PET-OMAD-S (machine-learned potential) predicts that Br<sub>6</sub>CaSbTl (P312) has a ΔH<sub>f</sub> of -1.26 eV per atom.

LDA predicts that LiMnRu<sub>2</sub> (Fm-3m) (remark: not the ground state) has a magnetic moment of 0.00 μ_B/atom.

HSE06+D3 gives 1T-HfS<sub>2</sub> (P-3m1) (-2% uniaxial strain along [0001]) a calculated bandgap energy of 1.88 eV. When unstrained HfS2 (P-3m1) is measured, the band gap is 1.9 eV.

SCAN+rVV10 predicts that CoHf<sub>2</sub>V<sub>3</sub> (R-3m) has a calculated bandgap energy of 0.00 eV.

B3PW91 predicts that BaLi<sub>2</sub>O<sub>4</sub>Si (I-42m) has a calculated bandgap energy of 6.73 eV.

vdW-DF2 predicts that CdCrI<sub>6</sub>Tl (P312) has a magnetic moment of 0.33 μ_B/atom.

HISS gives Co<sub>2</sub>PdSn<sub>4</sub> (C2/m) (+0.8% biaxial strain in the (100) plane) a volume of 18.1 Å^3/atom.

PBE0 predicts that Ag2Al2S3Te (C2) (+1.6% uniaxial strain along [001], other dimensions held) has a calculated minimum direct energy gap of 3.294 eV.

PET-OMAD-S (machine-learned potential) predicts that Ge<sub>2</sub>TiV (Pmm2) has a volume of 14.7 Å^3/atom.

LDA gives GeNi<sub>2</sub> (P4/nmm) (+2% biaxial strain in the (001) plane) a density of states within about 0.2 eV of the Fermi energy of 0.301 states/eV per atom.

PBEsol gives spinel CdIn2O4 (Fd-3m) (at 4 GPa) a volume of 13.5 Å^3/atom. As measured, CdIn2O4 (Fd-3m) at ambient pressure has a volume of 13.75 Å³/atom (diffraction).

HSE06 predicts that CdHg<sub>2</sub>Te<sub>4</sub>Zn (I-4) (-0.8% biaxial strain in the (001) plane) has a calculated bandgap energy of 0.80 eV.